First-principles data

We ran PET-OMAD-S (machine-learned potential) on ordered Hf$_{0.25}$Ti$_{0.75}$Si$_{0.5}$Ge$_{0.5}$ in Pm, No. 6 (+1% axial strain in the [100] direction) and found that its average volume per atom is 15.7 Å³ per atom.
When ScGaO$_3$ in P6$_3$/mmc, No. 194 is calculated with r²SCAN, the average volume per atom is 11.0 Å³ per atom.
We ran PET-OMat-S+D3(BJ) (machine-learned potential) on ordered In$_{0.75}$Ga$_{0.25}$Se in P3m1, No. 156 and found that its average volume per atom is 28.0 Å³ per atom.
When body-centered cubic Li is calculated with r²SCAN, the average volume per atom is 21.1 Å³ per atom. As measured, Li (Im-3m) has a volume of 21.61 Å³/atom (293 K, diffraction).
We ran MACE-MPA-0 (machine-learned potential) on VW$_2$ in Fmmm, No. 69 (ε$_{biax}$ = +1.6% in the (001) plane) and found that its average volume per atom is 15.6 Å³ per atom.
When Li$_3$Te$_4$TaO$_{12}$ in P1, No. 1 is calculated with PBE, the average volume per atom is 14.7 Å³ per atom.
When HfZnO$_3$ in R32, No. 155 (+2.25% axial strain in the [0001] direction) is calculated with PBEsol, the average volume per atom is 11.7 Å³ per atom.
When Y$_3$Ni$_{13}$B$_2$ in P6/mmm, No. 191 (at 4.5 gigapascals) is calculated with PBEsol, the average volume per atom is 12.0 Å³ per atom.
We ran SevenNet-0 (machine-learned potential) on Co in Fm$\bar{3}$m, No. 225 and found that its average volume per atom is 10.9 Å³ per atom. In experiments on it, the volume is 11.13 Å³/atom (diffraction).
When AlN (-0.8% axial strain in the [11$\bar{2}$0] direction) is calculated with PBE+D3(BJ), the average volume per atom is 10.4 Å³ per atom. In experiments on unstrained AlN (P63mc), the volume is 10.43 Å³/atom (diffraction).
We ran LDA on Sc$_2$GaP$_3$ in P$\bar{6}$m2, No. 187 and found that its average volume per atom is 17.5 Å³ per atom.
When MnP$_2$O$_7$ in P2$_1$, No. 4 is calculated with PBE+U, the average volume per atom is 12.5 Å³ per atom.
When Ba$_2$TiTaO$_6$ in P4/mmm, No. 123 is calculated with r²SCAN, the average volume per atom is 13.3 Å³ per atom.
When BiTeCl in P6$_3$mc, No. 186 (ε$_{biax}$ = +1.5% in the (0001) plane) is calculated with PBE+D3(BJ), the average volume per atom is 32.8 Å³ per atom.
We ran WC on TiSiO$_4$ in C2, No. 5 (ε$_{biax}$ = +1% in the (001) plane) and found that its average volume per atom is 20.8 Å³ per atom.
We ran PET-MAD-S 1.6 (machine-learned potential) on ordered Ga$_{0.5}$Al$_{0.5}$N in Cm, No. 8 and found that its average volume per atom is 10.9 Å³ per atom.
When Te in C2/m, No. 12 (at 4 gigapascals) is calculated with r²SCAN, the average volume per atom is 29.6 Å³ per atom. Experimentally, Te (P3121) at ambient pressure has a volume of 33.94 Å³/atom (diffraction).
When wurtzite SnC in P6$_3$mc, No. 186 is calculated with PBE, the average volume per atom is 16.4 Å³ per atom.
We ran GFN1-xTB (tight binding) on wurtzite BAs in P63mc and found that its average volume per atom is 13.1 Å³ per atom. As measured, BAs (F-43m) has a volume of 13.63 Å³/atom (diffraction).
We ran PBE+D3(BJ) on beta-BiI (+1.5% axial strain in the [100] direction) and found that its average volume per atom is 39.6 Å³ per atom. As measured, unstrained BiI (C2/m) has a volume of 39.78 Å³/atom (diffraction).
We ran GFN1-xTB (tight binding) on B$_2$NAs in P$\bar{6}$m2, No. 187 (remark: doubtful: it relaxed to a cell whose proportions differ from the given one's by over 8%) and found that its average volume per atom is 12.3 Å³ per atom.
We ran PET-OMAD-S+D3(BJ) (machine-learned potential) on ZrSSe in P3m1, No. 156 and found that its average volume per atom is 21.5 Å³ per atom.
We ran PBEsol on fluorite-type CoSi2 in Fm-3m and found that its average volume per atom is 12.5 Å³ per atom. When CoSi2 (Fm-3m) is measured, the volume is 12.87 Å³/atom (diffraction).
We ran PBE on Ta$_3$Cr$_8$Al in P3m1, No. 156 and found that its average volume per atom is 13.6 Å³ per atom.